Computed values

Task: estimate the MACE-MPA-0 (machine-learned potential) result for Pb3Ti2SnO9 (#123) (at 6 GPa).
Answer: volume 12.6 Å³ per atom

Task: estimate the LDA result for Cd2Sn2SSe3 (R3m) (+1% biaxial strain in the (10-10) plane).
Answer: energy relative to the unstrained cell 1.126 meV/atom and mean in-plane stress, positive in tension 0.876 GPa

Task: estimate the HSE06@PBE result for ordered MoS1.5Se0.5 (#8).
Answer: computed band gap 1.17 eV
In experiments on MoS1.5Se0.5 (alloy, P63/mmc), the optical gap is 1.79 eV (1 layer, photoluminescence).

Task: estimate the optB86b-vdW result for YReOs2Si2 (Cmmm) (at 6 GPa).
Answer: density of states within about 0.2 eV of the Fermi level 0.687 states/eV per atom

Task: estimate the AM05 result for ordered Ba0.5Sr0.5TiO3 (#123).
Answer: volume 12.3 Å³ per atom

Q: What does rigid-ion Morse (force field) give for GeSiO4 (P63mc) (at 20 GPa)?
A: The volume is 16.6 Å³ per atom.

Q: What does LAK give for Ag3AuCu2Sn2 (#38)?
A: The volume is 19.0 Å³ per atom.

Task: estimate the PBE+U result for Eu2Zn5Sb (#63).
Answer: lattice constant a 4.595 Å, lattice constant b 16.87 Å and lattice constant c 9.259 Å